Computed values

HISS predicts that CsCl-type RhIn has an average DOS within approximately ±0.2 eV of the Fermi level of 0.397 states/eV per atom and a mean Fermi velocity ⟨v_F⟩ of 5.397 10⁵ m/s.

HSE12s predicts that TaRhNiCu in I4̄m2 has an average DOS within approximately ±0.2 eV of the Fermi level of 0.385 states/eV per atom and a mean Fermi velocity ⟨v_F⟩ of 5.770 10⁵ m/s.

HSE06 gives CaAu₂Si₂ in I4/mmm an average DOS within approximately ±0.2 eV of the Fermi level of 0.242 states/eV per atom.

rVV10 gives Ge3Te4 in R-3m (remark: doubtful) an average DOS within approximately ±0.2 eV of the Fermi level of 0.662 states/eV per atom.

LDA predicts that MoV2 in Fd-3m has an average DOS within approximately ±0.2 eV of the Fermi level of 0.630 states/eV per atom.

rev-vdW-DF2 gives PtNi2 in Cmcm an average DOS within approximately ±0.2 eV of the Fermi level of 1.535 states/eV per atom, a DOS spin polarization near E_F of -62.41 % and a maximum local spin moment of 0.710 Bohr magnetons.

rVV10 predicts that CuC₂N₂S₂ in C2/m has an average DOS within approximately ±0.2 eV of the Fermi level of 0.362 states/eV per atom, a DOS spin polarization near E_F of -81.91 % and a maximum local spin moment of 0.451 Bohr magnetons. As measured, CuC2N2S2 (triclinic chain structure, P-1) has an ordered moment of 0.3 μB (for Cu, 1.4 K, powder neutron diffraction).

optB88-vdW gives WRh₃ in P6₃/mmc an average DOS within approximately ±0.2 eV of the Fermi level of 0.768 states/eV per atom.

r²SCAN predicts that Sc₂RuNi in P4/mmm (at 5 GPa) has an average DOS within approximately ±0.2 eV of the Fermi level of 0.378 states/eV per atom.

mBEEF predicts that Ca2Rh3As in R-3m (+1% biaxial strain in the (0001) plane, other dimensions held) has an average DOS within approximately ±0.2 eV of the Fermi level of 0.487 states/eV per atom, an energy relative to the unstrained structure of 2.364 meV/atom and an average in-plane stress (tensile positive) of 2.641 GPa.

r²SCAN predicts that rocksalt TiC in Fm3̄m (-1.5% uniaxial strain along [001]) has an average DOS within approximately ±0.2 eV of the Fermi level of 0.127 states/eV per atom, a Drude plasma energy ħω_p averaged over directions of 3.792 eV, an unscreened plasma energy in the basal plane of 3.819 eV, a c-axis Drude plasma frequency of 3.736 eV, a ρ × λ (directional average) of 23.74 10⁻¹⁶ Ω m² and an in-plane ρλ product of 23.39 10⁻¹⁶ Ω m².

r²SCAN predicts that Cd₃IrAu₂ in P4/mmm has an average DOS within approximately ±0.2 eV of the Fermi level of 0.388 states/eV per atom, a Drude plasma energy ħω_p averaged over directions of 6.141 eV, an unscreened plasma energy in the basal plane of 6.023 eV, a c-axis Drude plasma frequency of 6.371 eV, a ρ × λ (directional average) of 11.75 10⁻¹⁶ Ω m² and an in-plane ρλ product of 11.64 10⁻¹⁶ Ω m².

LDA predicts that B33 NiTi (-1.5% biaxial strain in the (001) plane, other dimensions held) has an average DOS within approximately ±0.2 eV of the Fermi level of 0.712 states/eV per atom and a mean Fermi velocity ⟨v_F⟩ of 2.121 10⁵ m/s.

r2SCAN+rVV10 gives Pt₂Ge in P6₃/mmc (on the lattice of Ni2Ge) an average DOS within approximately ±0.2 eV of the Fermi level of 0.343 states/eV per atom.

WC gives Ta₂Ni₂Sn in Cmmm an average DOS within approximately ±0.2 eV of the Fermi level of 0.667 states/eV per atom.

r²SCAN predicts that HfMnCuRh in F4̄3m (on the lattice of HfMnIrRh) has an average DOS within approximately ±0.2 eV of the Fermi level of 0.638 states/eV per atom, a mean Fermi velocity ⟨v_F⟩ of 4.769 10⁵ m/s, a DOS spin polarization near E_F of -1.99 % and a maximum local spin moment of 4.176 Bohr magnetons.